Simulation summary

Task: estimate the PBE0 result for KNaFeF4 in Amm2.
Answer: magnetic moment per atom 0.00 μB/atom

Q: What does DFT (PBE) give for ScFeGe in P-62m (+1% biaxial strain in the (10-10) plane, other dimensions held) (remark: doubtful)?
A: The magnetic moment per atom is 0.63 μB/atom.

Task: estimate the PBE+D3(BJ) result for VSnS4 in P3m1 (-0.75% biaxial strain in the (0001) plane).
Answer: magnetic moment per atom 0.17 μB/atom

Task: estimate the WC result for GdGe2Ru2 in I4/mmm.
Answer: magnetic moment per atom 1.44 μB/atom
When it is measured, the saturation moment per atom is 1.4 μB (in a saturating field, 2 K, vibrating-sample magnetometry).

Task: estimate the DFT-LDA result for rhombohedral CrInO<sub>3</sub> in R3c, #161 (+2% biaxial strain in the (11-20) plane, other dimensions held).
Answer: magnetic moment per atom 0.60 μB/atom

Task: estimate the DFT (PBE) result for cubic Cu<sub>12</sub>LaNi in Fm-3c, #226.
Answer: magnetic moment per atom 0.00 μB/atom

Q: What does BLYP give for Fe3P2O10 in C2/m?
A: The magnetic moment per atom is 0.78 μB/atom.

Task: estimate the WC result for CsVMo2O8 in P-3m1.
Answer: magnetic moment per atom 0.17 μB/atom

Task: estimate the r2SCAN meta-GGA result for monoclinic Co<sub>8</sub>PdRu in P2/m, #10 (-3% biaxial strain in the (010) plane).
Answer: magnetic moment per atom 1.56 μB/atom

Q: What does AM05+U give for monoclinic O<sub>4</sub>SeV in P2<sub>1</sub>/c, #14 (spins ferromagnetic)?
A: The magnetic moment per atom is 0.17 μB/atom.

Q: What does PBE+U give for monoclinic manganese(II) metasilicate in C2/c, #15?
A: The magnetic moment per atom is 0.00 μB/atom.

Task: estimate the TPSS result for Cu2CoSn in Fm-3m.
Answer: magnetic moment per atom 0.34 μB/atom